Simulation summary

r2SCAN+rVV10 predicts that 1L-ZrSSe/1L-BiTeBr has an interlayer binding energy of 11.1 meV/Å^2, an interfacial distance of 3.43 Å and a potential step due to the interface dipole of 0.0470 eV.
r²SCAN predicts that WRh [Pmma] has a magnetic moment of 0.00 μB/atom.
r2SCAN+rVV10 gives orthorhombic Ba$_{2}$PdF$_{6}$(100) with a body-centered cubic Na(100) overlayer a minimum distance across the interface d$_{min}$ of 2.14 Å and an interface dipole potential step ΔV of -2.13 eV.
r2SCAN+rVV10 predicts that orthorhombic FeSi$_{2}$(010) with a wolframite-type InNbO$_{4}$(110) overlayer has a work per unit area to separate the interface into two free surfaces of 2.00 J/m^2, a minimum distance across the interface d$_{min}$ of 1.69 Å and an interface dipole potential step ΔV of -0.827 eV.
r2SCAN+rVV10 with HSE06 band edges predicts that chalcopyrite AgInTe$_{2}$(001) grown on monoclinic TaON(11$\bar{1}$) has a VBO (film relative to the substrate) of 2.00 eV and a CBO (film relative to the substrate) of -0.285 eV.
r2SCAN with HSE06 band edges predicts that a K contact to ZnS(110) (remark: this method failed a lab check: a barrier's change between two contacts on one III–V crystal; this method failed a lab check: a barrier's change between two nitrides or other such compounds on Si or Ge) has an n-SBH of 0.0438 eV and a p-SBH of 3.31 eV.
r2SCAN+rVV10 with HSE06 band edges gives I-42d ZnGeAs2(100) on Pa-3 SrN2O6(100), fit 2 a VBO (film relative to the substrate) of 4.79 eV and a CBO (film relative to the substrate) of 0.0255 eV.
r2SCAN+rVV10 predicts that titanium trisulfide (TiS$_{3}$) [P2$_{1}$/m] has an atomic volume of 18.6 Å³/atom. In experiments on it, the volume is 18.12 Å³/atom (293 K, diffraction).